Simulation summary

[the Hubbard-I limit (on PBEsol, with multiplets scaled to measurement)] Tm2TeS2 [Immm]: Hubbard-I f-ion valence = 3, energy to transfer an electron from the valence band to the f shell (Hubbard-I) = 3.1 eV
[the Hubbard-I limit (on PBEsol, with multiplets scaled as the lanthanides' are)] UCoSb2 [P4/nmm]: Hubbard-I f-ion valence = 3, energy to transfer an electron from the valence band to the f shell (Hubbard-I) = 4.1 eV
[the Hubbard-I limit (on PBEsol, with multiplets scaled to measurement)] CeRh6Si4 [P-6m2]: Hubbard-I f-ion valence = 3, energy to transfer an electron from the valence band to the f shell (Hubbard-I) = 4.4 eV
[the Hubbard-I limit (on PBEsol, with multiplets scaled to measurement)] Li2CeP2 [P-3m1]: Hubbard-I f-ion valence = 3, energy to transfer an electron from the valence band to the f shell (Hubbard-I) = 5.1 eV